Computed values

formula, space group, system, observed, functional, remark, result
Si4C, "Cm, No. 8", +1% biaxial strain in the (0001) plane, -, r²SCAN, -, density of states within about 0.2 eV of the Fermi level 0.079 states/eV per atom
NiPt, "R-3m, No. 166", -, "Ni0.5Pt0.5 (alloy, Fm-3m): ordered moment 0.28 μB (for Ni, magnetic diffuse neutron scattering)", GGA-PBEsol, -, density of states within about 0.2 eV of the Fermi level 1.428 states/eV per atom; mean Fermi velocity 3.410 10⁵ m/s; spin polarisation near the Fermi level -65.96 %; largest spin moment on one atom 0.757 μB
Zr5C3Si2, "R-3m, No. 166", -, -, GGA-PBE, "doubtful: the average over energy may be far from the value at the Fermi level itself, and can even change the other way", density of states within about 0.2 eV of the Fermi level 0.285 states/eV per atom
Ca3Mg3Gd2, R-3m, +2.4% biaxial strain in the (0001) plane, -, GGA-PBEsol, doubtful, density of states within about 0.2 eV of the Fermi level 1.728 states/eV per atom; spin polarisation near the Fermi level -32.91 %
Ba2HfReO6, "P4/mmm, No. 123", -, -, DFT-LDA, -, density of states within about 0.2 eV of the Fermi level 0.260 states/eV per atom
Li3Zn, Fm-3m, -, -, PBE+D3, -, density of states within about 0.2 eV of the Fermi level 0.435 states/eV per atom; mean Fermi velocity 7.720 10⁵ m/s; shear modulus (Hill average) 9.14 GPa; Young's modulus (Hill average) 24.08 GPa; elastic constant C11 25.66 GPa; elastic constant C12 20.25 GPa
NiCuIn, "P3m1, No. 156", -, -, GGA-PBE, -, density of states within about 0.2 eV of the Fermi level 0.507 states/eV per atom
TiTaCo3Al3, Pmm2, at 6 GPa, -, r²SCAN, -, density of states within about 0.2 eV of the Fermi level 0.799 states/eV per atom
ZnScZr2, "Pmm2, No. 25", at 6 GPa, -, GGA-PBE, -, density of states within about 0.2 eV of the Fermi level 0.988 states/eV per atom
NbMoN2, "P3m1, No. 156", +0.75% shear strain between [1-100] and [0001], -, GGA-PBEsol, -, density of states within about 0.2 eV of the Fermi level 0.321 states/eV per atom
β-Bi2Pd, -, -, -, DFT-LDA, -, density of states within about 0.2 eV of the Fermi level 0.395 states/eV per atom; mean Fermi velocity 8.951 10⁵ m/s
CuCo3, "R-3m, No. 166", -, -, LDA (VWN), doubtful, density of states within about 0.2 eV of the Fermi level 1.061 states/eV per atom; mean Fermi velocity 2.905 10⁵ m/s